| Formula | Symmetry | Case | Method | Remark | Mean atomic volume [Å3/atom] | experiment |
|---|---|---|---|---|---|---|
| TlYS2 | R-3m | - | GGA-PBEsol | - | 25.0 | - |
| CrW3NbN5 | P3m1 | -0.5% biaxial strain in the (0001) plane | PET-OMat-S (machine-learned potential) | - | 10.1 | - |
| HFeO2 | Pmn21 | - | LDA | - | 6.6 | HFeO2 (Cmc21): volume = 9.32 Å³/atom (diffraction) |
| ideal β-cristobalite SiO2 | - | - | BKS (force field) | - | 16.9 | volume = 15.04 Å³/atom (diffraction) |
| Sn3GeO4 | Cm | - | rev-vdW-DF2 | - | 17.2 | - |
| HfS2 | Pca21 | - | PET-OMat-S (machine-learned potential) | - | 19.9 | - |
| NaBaMnF6 | Cc | - | PBE+U | - | 17.0 | - |
| PbSi3C2Ge2 | P3m1 | - | GFN1-xTB (tight binding) | - | 17.3 | - |
| Pb2SSe | Pmm2 | - | GGA-PBE | - | 28.8 | - |
| L21 Co2FeGe | - | - | GGA-PBE | - | 11.8 | - |
| NbHfPb2O6 | P4/mmm | -0.75% biaxial strain in the (001) plane | PET-MAD-S 1.6 (machine-learned potential) | - | 13.6 | - |
| Ti2SrBaO6 | R3m | +0.75% biaxial strain in the (0001) plane | rigid-ion Morse (force field) | doubtful | 12.6 | - |
| PdPtGe | Amm2 | - | PET-MAD-S 1.6 (machine-learned potential) | - | 15.3 | - |
| Al2GaInAsP2Sb | Pm | - | GGA-PBEsol | - | 24.2 | - |
| BaCo2As2 | I4/mmm | - | GGA-PBEsol | - | 19.0 | - |
| SnZrSSe3 | P3m1 | -2.4% biaxial strain in the (0001) plane | r2SCAN+rVV10 | - | 24.5 | - |
| diamond (C) | - | -1% biaxial strain in the (001) plane | GGA-PBEsol | - | 5.5 | unstrained C (Fd-3m): volume = 5.67 Å³/atom (293 K, diffraction) |
| SiGe | P3m1 | - | GGA-PBEsol | - | 21.4 | - |
| PbHfSr2O6 | I4/m | - | r²SCAN | - | 14.2 | - |
| open-framework Si (Si24) | - | -1.2% uniaxial strain along [010] | SCC-DFTB (tight binding) | - | 21.8 | unstrained Si (Fd-3m): volume = 20.02 Å³/atom (diffraction) |
| Sn3S5Se | P3m1 | - | LDA | - | 22.1 | - |
| GeZn2O3 | P63mc | - | GGA-PBEsol | - | 13.1 | - |
| BiTh2N2 | I4/mmm | - | GGA-PBEsol | - | 22.6 | volume = 22.62 Å³/atom (diffraction) |
| YCrTeO6 | P-31c | - | PBE+U | - | 12.7 | - |